Calculations on a 2D sheet of orthorhombic germanium monoselenide (layer count 1) with HSE06@PBE yield a theoretical energy gap of 1.6 eV. In experiments on GeSe (Pnma), the band gap is 1.26 eV (nanostructure, 4 layers, diffuse reflectance).
Calculations on a 2D sheet of Mo3TaSe8 in Cm, no. 8 (layer count 1) with r2SCAN+D3(BJ) yield a theoretical energy gap of 0.0 eV.